{"formula": "cubic Laves phase ScAl2", "observed": "formation enthalpy = -141.6 kJ/mol (reaction calorimetry)", "xc": "LDA", "remark": "doubtful: it includes the strain energy of another functional's geometry", "ΔH_f [eV atom⁻¹]": -0.50}
{"formula": "Sn2SSe2Te", "sg": "Pm", "case": "2D form, 1 layer", "xc": "r2SCAN+rVV10", "theoretical bandgap energy [eV]": 0.25}
{"formula": "TbLaTe6", "sg": "Amm2", "case": "2D form, 1 layer", "xc": "PBE+D3(BJ)", "remark": "not the ground state; doubtful", "WF [eV]": 4.81}
{"formula": "Mg2Cd2S2TeSe", "sg": "Pm", "xc": "HSE06", "theoretical bandgap energy [eV]": 1.82}
{"formula": "CrCdSTe", "sg": "P3m1", "case": "(11-20) facet, 7.6 Å film", "xc": "PBEsol", "largest atomic spin magnetic moment [Bohr magnetons]": 2.816}
{"formula": "Bi2LaFeO6", "sg": "R3", "xc": "WC", "remark": "doubtful", "harmonic average of the effective mass of holes over crystal directions [m_e]": 2.117}
{"formula": "hexagonal Lu2O3", "observed": "Lu2O3 (Ia-3): band gap = 5.5 eV (optical edge)", "xc": "HSE06@PBE", "theoretical E_g (direct) [eV]": 5.814}
{"formula": "H3OF", "sg": "Pnma", "case": "2D form, 2 layers", "xc": "PBE+D3(BJ)", "cleaving energy [J m-2]": 0.16}
{"formula": "WMo3Se2Te6", "sg": "P3m1", "case": "vanadium replacing Mo (site 1 of 3), 1 in 9", "xc": "r2SCAN+rVV10", "energy of substitution [eV]": -0.20}
{"formula": "Sc2GaAlO6", "sg": "R3", "xc": "PBE0", "theoretical widest gap in the density of states around E_F [eV]": 6.898, "theoretical E_gap (HOMO-LUMO) [eV]": 6.898}
{"formula": "Heusler MnNi2Al", "case": "(110) facet, 8.1 Å film", "xc": "PBEsol", "E_surf [J m-2]": 2.02}
{"formula": "TaNb2CN2", "sg": "P3m1", "case": "Pb replacing Nb (next to 3 C and 3 N), 1 in 8", "xc": "PBE", "density of states N(E) averaged over approximately E_F ± 0.4 eV [states/eV per atom]": 0.367}
{"formula": "NbWTe4", "sg": "P-6m2", "case": "As replacing Te (next to 3 W), 1 in 16", "xc": "rev-vdW-DF2", "energy of substitution [eV]": 0.61}
{"formula": "1T-FeCl2", "sg": "P-3m1", "case": "sheet, 2 layers", "xc": "LDA", "density of states N(E) averaged over approximately E_F ± 0.2 eV [states/eV per atom]": 0.934, "spin polarization ratio near the Fermi energy [%]": -100, "largest atomic spin magnetic moment [Bohr magnetons]": 3.378}
{"formula": "wurtzite ZnO", "sg": "P63mc", "observed": "band gap = 3.37 eV (300 K)", "xc": "PBE", "theoretical widest gap in the density of states around E_F [eV]": 0.718, "theoretical E_gap (HOMO-LUMO) [eV]": 0.718}
{"formula": "orthorhombic MnP", "sg": "Pnma", "case": "(001) facet, 8.8 Å film", "xc": "PBE", "magnetic moment per atom [μ_B/atom]": 0.91}
{"formula": "TaNb3P2N2", "sg": "Pm", "xc": "r2SCAN", "density of states N(E) averaged over approximately E_F ± 0.4 eV [states/eV per atom]": 0.393}
{"formula": "GaAlNP", "sg": "R3m", "case": "Si substituting for Al, 1 in 7", "xc": "r2SCAN", "energy of substitution [eV]": 2.42}
{"formula": "hcp Tl", "case": "neutral B interstitial defect, under -1% of biaxial strain in the (0001) plane, 36-atom cell", "xc": "PBE", "maximum host-atom displacement Δr_max [Å]": 0.073}
{"formula": "WMo", "sg": "Cmmm", "xc": "LDA (VWN)", "density of states N(E) averaged over approximately E_F ± 0.2 eV [states/eV per atom]": 0.548, "avg. Fermi velocity v_F [10⁵ m/s]": 7.777}
{"formula": "BaCu2O2", "sg": "I41/amd", "observed": "volume = 16.48 Å³/atom (diffraction)", "xc": "PBEsol+U", "mean atomic volume [Å³ per atom]": 16.2}
{"formula": "TiSiC2", "sg": "P63mc", "case": "(11-20) facet, 4.9 Å film", "xc": "PBE", "E_surf [J m-2]": 2.08}
{"formula": "Cu2InAlO4", "sg": "P-3m1", "xc": "MACE-MPA-0 (machine-learned potential)", "remark": "without LO-TO splitting", "highest Γ-point phonon frequency [cm^-1]": 711}
{"formula": "Rh3Si2", "sg": "P-3m1", "case": "(0001) facet, 15.1 Å film", "xc": "PBE", "density of states N(E) averaged over approximately E_F ± 0.2 eV [states/eV per atom]": 0.451}